* Ag$_3$In$_4$ [I4/mmm, #139], -1.5% uniaxial strain along [001]: PBEsol density of states within about 0.2 eV of the Fermi level 0.328 states/eV per atom
* SnMoS3Se [P3m1]: LDA density of states within about 0.2 eV of the Fermi level 0.300 states/eV per atom
* Ba$_3$MnNb$_2$O$_9$ (barium manganese niobate) [P$\bar{3}$m1, #164]: PBE+U lattice constant a 5.894 Å, lattice constant c 7.247 Å; vs experimental value: a = 5.804, c = 7.133 Å (1.5 K, neutron powder diffraction)
* Hf$_2$S$_{10}$Zr$_3$ [C2/m, #12]: PBE computed smallest direct gap 0.654 eV